Task: estimate the DFT-PBE result for CSiTiW [R3m].
Answer: DOS within ~0.2 eV of E<sub>F</sub> 0.744 states/eV per atom and average electron speed at the Fermi level 3.817 10⁵ m/s

Q: What does PET-OMat-S (machine-learned potential) give for cupric oxide [P6<sub>3</sub>mc] (remark: without LO-TO splitting)?
A: The highest optical phonon frequency at Γ is 456 cm^-1.
Experimentally, CuO (monoclinic (tenorite), C2/c) has a highest zone-centre phonon of 625 cm⁻¹ (powder, 300 K, Raman spectroscopy).

Task: estimate the DFT (r2SCAN) result for a 2D slab of mercurous molybdate.
Answer: electron affinity χ 4.62 eV

Task: estimate the DFT-PBEsol result for MoGeC2 [P3m1] (+4.5% uniaxial strain along [0001]).
Answer: mean strain normal to the load axis -1.175 %

Q: What does DFT (r2SCAN) give for AlBP<sub>2</sub> [P-4m2] (remark: without LO-TO splitting)?
A: The highest optical phonon frequency at Γ is 673 cm^-1.

Q: What does DFT (r2SCAN) give for La<sub>3</sub>N<sub>3</sub>O<sub>4</sub>Ta<sub>2</sub> [I-4m2]?
A: The formation energy is -2.55 eV/atom.

Task: estimate the DFT-PBE result for AlInO<sub>3</sub> [Cc] (+3% uniaxial strain along [010]) (remark: doubtful).
Answer: hole effective mass (harmonic mean over directions) 8.683 mₑ

Q: What does MACE-MPA-0 (machine-learned potential) give for CuLiO [Cmme]?
A: The compression modulus is 71 GPa.

Task: estimate the DFT-PBE result for CoPt [Pm-3m].
Answer: formation energy 0.08 eV/atom
Measurements on CoPt (P4/mmm) find a formation enthalpy of -26.8 kJ/mol (ordered).

Q: What does DFT (LDA) give for Se<sub>4</sub>SnZr [P-4m2] (at 2 GPa)?
A: The DOS within ~0.2 eV of E<sub>F</sub> is 0.193 states/eV per atom.

Task: estimate the GW (G₀W₀@PBEsol) result for GeO<sub>4</sub>Ti [Cmmm] (at 2.5 GPa).
Answer: calculated minimum direct band gap 2.996 eV

Task: estimate the DFT-PBE result for Al<sub>2</sub>F<sub>9</sub>Fe [P-3m1] (+2% biaxial strain in the (0001) plane).
Answer: ε<sub>zz</sub> (z normal to the (0001) plane) -2.101 %

Task: estimate the vdW-DF-C09 result for BN [P-6m2].
Answer: lowest ω<sub>opt</sub>(Γ) (< 0 if imaginary) 62.75 cm^-1

Task: estimate the DFT (r2SCAN) result for titanium [Im-3m] (at 2 GPa).
Answer: average volume per atom 16.9 Å³ per atom
In experiments on Ti (Im-3m) at ambient pressure, the volume is 17.68 Å³/atom (298 K, diffraction).

Q: What does SevenNet-0 (machine-learned potential) give for HfOSTi [P3m1]?
A: The average volume per atom is 13.7 Å³ per atom.

Q: What does HSE06@PBE give for tantalum pentoxide [Cmmm] (-3% uniaxial strain along [100])?
A: The calculated band gap E<sub>g</sub> is 4.05 eV.
As measured, unstrained Ta2O5 (Amm2) has a band gap of 4.0 eV (powder, diffuse reflectance).

Q: What does SevenNet-l3i5 (machine-learned potential) give for CoCrTe<sub>2</sub> [P-3m1]?
A: The formation energy is -0.08 eV/atom.

Task: estimate the DFT-PBEsol result for Cr<sub>2</sub>PtSe<sub>2</sub>Te<sub>4</sub> [P3m1] (remark: doubtful: it includes the strain energy of another functional's geometry).
Answer: formation energy -0.28 eV/atom

Task: estimate the SevenNet-0+D3(BJ) (machine-learned potential) result for O<sub>6</sub>Si<sub>2</sub>Sn [C222].
Answer: formation energy -2.34 eV/atom

Task: estimate the WC result for cubic titanium dioxide [Fm-3m].
Answer: calculated minimum direct band gap 1.748 eV
Experiment gives TiO2 (anatase, I41/amd) a smallest direct gap of 3.5 eV.

Q: What does MACE-MPA-0 (machine-learned potential) give for ordered Hf<sub>0.5</sub>Zr<sub>0.5</sub>O<sub>2</sub> [Cmmm]?
A: The average volume per atom is 13.0 Å³ per atom.

Task: estimate the r2SCAN+rVV10 result for WMo3O12 [Pm] (remark: doubtful: it includes the strain energy of another functional's geometry).
Answer: formation energy -2.14 eV/atom

Task: estimate the HSE06@PBE result for a 2D slab of ordered Mg<sub>0.5</sub>Cd<sub>0.5</sub>Cl<sub>2</sub> (+1.5% biaxial strain in its plane).
Answer: electron affinity χ 3.22 eV

Q: What does MACE-MPA-0 (machine-learned potential) give for fcc erbium (+0.8% uniaxial strain along [001])?
A: The elastic strain energy is 0.273 meV per atom and the uniaxial normal stress (compression negative) is 0.353 GPa.